wurtzite Si0.5Ge0.5(11-20) surface, 9.9 Å film, hydrogen-capped
functional: PBEsol
remark: doubtful: it includes the strain energy of another functional's geometry
surface energy referenced to the bulk and molecular H2: 0.264 J m-2

hcp Cu [P6_3/mmc, no. 194]
functional: PBEsol
DOS near EF (about ±0.2 eV): 0.324 states/eV per atom
⟨vF⟩: 9.607 10⁵ m/s

trigonal Fe6ZrSi3Ge3 [P3m1, no. 156]
functional: PBEsol
remark: not the ground state
ρ_calc: 7.389 g cm⁻³
nearest-neighbor distance averaged over all atoms: 2.439 Å
lattice parameter along the a axis: 4.913 Å
c: 7.832 Å
average nearest-neighbor distance around Ge (CN = 6): 2.464 Å
average nearest-neighbor distance around Si (CN = 6): 2.457 Å

rhombohedral ordered In0.5Ga0.5S [R3m, no. 160], freestanding sheet, 4 layers
functional: PBE+D3
remark: doubtful
electron affinity: 4.35 eV

monoclinic TaAs2(001) surface [C2/m, no. 12], 20.2 Å film
functional: r2SCAN
E_vac − EF: 5.07 eV

monoclinic Be4Mg2P3N(010) surface [Cm, no. 8], 7.0 Å film
functional: vdW-DF-cx
remark: doubtful: it includes the strain energy of another functional's geometry
surface energy: 1.02 J m-2

cubic Cs2SiF6 [Fm-3m, no. 225]
functional: r2SCAN
lattice parameter along the a axis: 8.885 Å
ρ_calc: 3.863 g cm⁻³
nearest-neighbor distance averaged over all atoms: 2.030 Å
minimum atomic pair distance r_min: 1.700 Å
experiment: a = 8.89 Å (K2PtCl6 type (J1_1))

rhombohedral ordered Mg0.5Zn0.5O [R-3m, no. 166], neutral V_O center, 28-atom cell, from the pure elements
functional: MACE-MPA-0+D3(BJ) (machine-learned potential)
ΔEf: 6.01 eV

Ca2SrF6, (110)-cut slab, about 10 Å thick ({111} on the underlying cubic axes), with Br for the outermost F
functional: PBE
ionization energy: 7.56 eV

HfGe3O8 [P2/m]
functional: MACE-MPA-0 (machine-learned potential)
volume per atom: 10.4 A^3/atom

K2PtCl6-type ZrRb2Cl6
functional: PBEsol
volume per atom: 28.8 A^3/atom
experiment: volume 29.29 Å³/atom (diffraction)

vacancy-ordered double perovskite SnCs2Cl6(111) surface [Fm-3m, no. 225], 6.0 Å film
functional: PET-OMAD-S (machine-learned potential)
surface energy: 0.05 J m-2

cubic Co3Fe [Fm-3m, no. 225]
functional: MACE-MPA-0 (machine-learned potential)
formation energy from the elements: 0.03 eV atom⁻¹

KLiTaNbO6 [F-43m]
functional: SevenNet-l3i5 (machine-learned potential)
maximum phonon frequency at Γ (simulation cell): 902.5 cm-1

SiS2, Ga_Si center in a sheet, 1 in 8
functional: HSEsol
theoretical largest spacing between adjacent energy levels near the Fermi level: 3.985 eV
theoretical occupied-unoccupied gap: 0.243 eV
total magnetic moment per cell: 1 Bohr magnetons
largest atomic spin magnetic moment: 0.326 Bohr magnetons

triclinic ordered In2Te1.5S1.5 [P1, no. 1]
functional: SevenNet-0+D3(BJ) (machine-learned potential)
polycrystalline transverse sound velocity: 1.159 km s⁻¹
Debye temperature (elastic): 125.8 K

Bi2Sb2SeSTe4 [Cm]
functional: r2SCAN+rVV10
remark: doubtful: it includes the strain energy of another functional's geometry
E_mix (ref. BiSbSeTe2 and BiSbSTe2, both Cm): 0.549 meV atom⁻¹

rhombohedral Al2CTe [R3m, no. 160]
functional: PBE
lowest optical phonon frequency at Γ (imaginary shown as negative): 110.3 cm-1

orthorhombic WHfO4(100) surface [Pmn2_1, no. 31], 4.5 Å film
functional: PET-MAD-S 1.6 (machine-learned potential)
surface energy: 1.92 J m-2

tetragonal Ni2FeMn(100) surface [I-4m2, no. 119], 3.5 Å film
functional: PBEsol
remark: not the ground state
nearest-neighbor distance averaged over all atoms: 2.359 Å
slab thickness between the outermost nuclei: 2.546 Å
minimum atomic pair distance r_min: 2.335 Å

Cd2Cl3Br [P3m1], O substituting for Br, 1 in 4
functional: r2SCAN+D3(BJ)
theoretical largest spacing between adjacent energy levels near the Fermi level: 2.249 eV
theoretical occupied-unoccupied gap: 1.224 eV

InGaSbAs [R3m], (11-20) surface, 8.6 Å film
functional: vdW-DF2
electron affinity: 4.01 eV

rhombohedral Ni4Pd [R-3m, no. 166]
functional: MACE-MPA-0 (machine-learned potential)
C44: 79.63 GPa
νH: 0.311
vL (polycrystal): 5.815 km s⁻¹
polycrystalline transverse sound velocity: 3.044 km s⁻¹
Debye temperature (elastic): 443.0 K

trigonal ordered Li9Si1.5Ge2.5 [P3m1, no. 156]
functional: PET-OMat-S (machine-learned potential)
polycrystalline transverse sound velocity: 3.389 km s⁻¹
Debye temperature (elastic): 448.2 K